PtSnSeS2 (C2/m) (biaxially strained by -1.5% in the (010) plane) was studied in r2SCAN+rVV10, where its a-axis length equals 14.86 angstrom, its b-axis lattice constant equals 3.654 angstrom, its c equals 9.447 angstrom, its ρ_calc equals 6.339 g/cm³, its average distance from each atom to its closest neighbor equals 2.388 angstrom and its shortest S–X distance (X in the first shell) equals 2.345 angstrom. TiAl2Si (I4/mmm) (in the ZrAl2Si lattice) was studied in HSE06 hybrid DFT, where its electronic density of states near the Fermi level (within about 0.2 eV) equals 0.377 states/eV per atom and its average electron speed at the Fermi level equals 4.558 10⁵ m/s. RaBaSe2 (R-3m) was studied in HSE06 hybrid DFT, where its calculated band gap Eg equals 2.93 eV. half-Heusler titanium nickel stannide (F-43m) was studied in DFT-LDA, where its calculated band gap Eg equals 0.48 eV. BeSe (P42/mnm) (+2% uniaxial strain along [001]) was studied in PET-MAD-S 1.6 (machine-learned potential), where its E_strain equals 3.077 meV/atom and its σ (uniaxial, tension positive) equals 2.649 GPa. Within DFT-LDA, HfSSe (P3m1) is found to have a calculated band gap Eg of 0.22 eV. CaPtP (P63/mmc) was studied in PET-OMat-S (machine-learned potential), where its bulk modulus B equals 89 GPa. Within DFT (PBEsol), TaRuCoMg (F-43m) is found to have a ΔEf of -0.23 eV per atom. Within HSE06 hybrid DFT, Cu6In2N (Fm-3m) (on the lattice of Ni6In2N) is found to have a calculated band gap Eg of 0.00 eV. Within SCAN, SrNiAuZn (R3m) is found to have an electronic density of states near the Fermi level (within about 0.2 eV) of 0.433 states/eV per atom and an average electron speed at the Fermi level of 5.560 10⁵ m/s. Within LAK, RbS3Br (R3m) is found to have a ΔEf of -0.46 eV per atom. Within DFT (PBEsol), MgHg2Be2ZnS6 (Cm) is found to have a bulk modulus B of 72 GPa. Within DFT (PBEsol), SrLa2SnO6 (R-3) (under uniaxial strain of -4.5% in the [11-20] direction, other dimensions fixed) is found to have a calculated band gap Eg of 3.89 eV. L12 TiNi3 was studied in HSE06 hybrid DFT (remark: doubtful: it includes the strain energy of another functional's geometry), where its ΔEf equals -0.41 eV per atom. Experimentally, TiNi3 (P63/mmc) has a formation enthalpy of -169 kJ/mol (by direct synthesis calorimetry). Within r2SCAN meta-GGA, Ti3Se (Cmcm) is found to have a ΔEf of -0.71 eV per atom. SnSiC (P-3m1) was studied in PET-OMat-S (machine-learned potential), where its frequency of the lowest Γ-point optical mode (negative values denote imaginary frequencies) equals 73.26 cm^-1.